Simulation summary

Q: What does GW (G0W0 from r2SCAN) give for orthorhombic TlVF8 in #38?
A: The calculated smallest direct gap is 5.007 eV and the median energy of the optical transitions is 9.274 eV.

Q: What does PBEsol give for monoclinic Y2ScAlN4 in #12 (+2% uniaxial strain along [010], other dimensions held)?
A: The mean distance to the nearest neighbour is 2.264 Å, the shortest distance from Y to its first shell of neighbours is 2.358 Å and the longest distance from Y to its first shell of neighbours is 2.392 Å.

Q: What does r2SCAN+rVV10 give for orthorhombic ordered W0.75Mo0.25O3 in #47 (remark: doubtful)?
A: The mean electron effective mass is 0.24 m_e.

Q: What does rev-vdW-DF2 give for SiSb4S7 in P-3m1?
A: The elastic constant C33 is 43.26 GPa, the elastic constant C44 is 23.36 GPa and the Poisson's ratio (Hill average) is 0.227.

Task: estimate the SevenNet-0 (machine-learned potential) result for cubic PuTe in #221.
Answer: bulk modulus 63 GPa
In the lab, PuTe (Fm-3m) shows a bulk modulus of 34 GPa (high-pressure X-ray diffraction).

Task: estimate the r2SCAN+rVV10 result for orthorhombic Sc7Ni2Te2 in #44 (-3% uniaxial strain along [100]).
Answer: volume 21 Å³/atom

Q: What does HSE06 give for monoclinic Cu2CaGeTe4 in #5?
A: The calculated band gap is 0.7 eV.

Task: estimate the LDA result for BAl3As2P2 in Pm.
Answer: mean electron effective mass 0.36 m_e

Q: What does r2SCAN give for tetragonal TaAsSe in #129?
A: The density of states within about 0.2 eV of the Fermi level is 0.666 states/eV per atom.

Task: estimate the MACE-MPA-0 (machine-learned potential) result for trigonal ZrW3S5Te3 in #156 (remark: doubtful: it includes the strain energy of another functional's geometry).
Answer: formation energy -0.6 eV/atom

Task: estimate the r2SCAN result for YGeSi in Cmcm (remark: without LO-TO splitting).
Answer: highest zone-center phonon frequency 443 cm-1

Q: What does SevenNet-0 (machine-learned potential) give for monoclinic NbSn3S5Se3 in #8?
A: The lowest optical phonon at the zone centre (negative if imaginary) is 34.31 cm⁻¹.

Q: What does PBEsol give for tetragonal Mn2Ir4TlAl in #123 (remark: not the ground state)?
A: The volume is 14 Å³/atom.

Task: estimate the r2SCAN+SOC result for orthorhombic Sc8AsP5S2 in #71.
Answer: density of states within about 0.4 eV of the Fermi level 0.241 states/eV per atom

Task: estimate the r2SCAN result for trigonal In5AlN6 in #156.
Answer: calculated band gap 0.2 eV

Q: What does r2SCAN+D3(BJ) give for orthorhombic TiSe5 in #63?
A: The longest distance from Se to its first shell of neighbours is 2.932 Å.

Task: estimate the r2SCAN+rVV10 result for hexagonal Ni3AuSn2 in #191 (remark: doubtful).
Answer: density of states within about 0.2 eV of the Fermi level 0.580 states/eV per atom

Task: estimate the HSE06 result for tetragonal CsMg4SbAs2 in #123 (+2% biaxial strain in the (100) plane, other dimensions held).
Answer: calculated smallest direct gap 1.535 eV, energy relative to the unstrained cell 4.439 meV/atom and mean in-plane stress, positive in tension 1.181 GPa

Q: What does rVV10 give for orthorhombic C4H6N2Te2Si in #59 (at 1 GPa)?
A: The calculated band gap is 2.2 eV.

Q: What does PBEsol give for Sr3Ni2O5 in Cmmm?
A: The net magnetic moment is 0.1 μB/atom.

Task: estimate the B1WC result for triclinic HfZr2S5Te in #1 (P1 order with 56% unlike pairs).
Answer: calculated band gap 1.5 eV

Task: estimate the LDA result for trigonal PdGe4 in #152 (remark: doubtful: the average over energy may be far from the value at the Fermi level itself, and can even change the other way).
Answer: density of states within about 0.4 eV of the Fermi level 0.346 states/eV per atom

Task: estimate the LDA result for monoclinic ZrTi3Si3Ge in #6 (+3.6% shear strain between [100] and [010]).
Answer: calculated band gap 0.0 eV

Q: What does PET-OMat-S (machine-learned potential) give for tetragonal Ni4CoAl5 in #123 (remark: without LO-TO splitting)?
A: The highest zone-center phonon frequency is 358 cm-1.

Q: What does r2SCAN+D3(BJ) give for monoclinic In2Ga4Te5Se in #8 (-3% biaxial strain in the (010) plane)?
A: The calculated smallest direct gap is 0.998 eV.

Q: What does HSE06 give for monoclinic ZnSbSe2I in #12?
A: The volume is 27 Å³/atom.

Q: What does PBEsol give for Sc2TaNbO8 in Pnc2?
A: The mean electron effective mass is 1.64 m_e.

Q: What does HISS give for trigonal Rh4NiCu5 in #156 (-1% biaxial strain in the (0001) plane)?
A: The net magnetic moment is 0.5 μB/atom.

Task: estimate the PET-OMat-S (machine-learned potential) result for cubic NbPt7 in #225 (remark: without LO-TO splitting).
Answer: highest zone-center phonon frequency 181 cm-1

Task: estimate the PBEsol result for rhombohedral LaZrO2 in #166.
Answer: volume 14 Å³/atom

Q: What does r2SCAN+D3(BJ) give for La2SiBr2 in P-3m1?
A: The lowest optical phonon at the zone centre (negative if imaginary) is 66.19 cm⁻¹.

Task: estimate the PBEsol result for KGdTe2 in R-3m (+1.5% uniaxial strain along [1-100], other dimensions held) (remark: doubtful: the result may have an error that comes from the set-up or the analysis).
Answer: hole mass (harmonic mean over directions) 0.298 m_e